W4Mo in R-3m; PBEsol; cell parameter a: 4.456 angstrom; lattice constant c: 13.66 angstrom; ρ: 17.63 g/cm³; mean NN distance: 2.729 angstrom
PbNaAgSnSe4 in C2, at 2 GPa; PBEsol; calculated direct band gap: 0.986 eV
Cu2GaAlSe4 in I-4, +3% uniaxial strain along [100], other dimensions held; GLLB-SC; conduction-band effective mass: 0.12 m₀
NiAs-type PtSb in P63/mmc; PBE; atomic volume: 21.4 Å³ per atom [lab value: volume 20.10 Å³/atom (diffraction)]
Cd3Be3S4Se2 in P3m1; PBE; ΔEf: -0.65 eV atom⁻¹
Sc3In2N5 in I4/mmm, +1% biaxial strain in the (001) plane; r2SCAN+D3(BJ); atomic volume: 11.9 Å³ per atom
MnS2 in Pnnm; PBEsol; magnetic moment per atom: 0.00 Bohr magnetons per atom
Mg3Zn2CdS3Se3 in P31m; r²SCAN; conduction-band effective mass: 0.18 m₀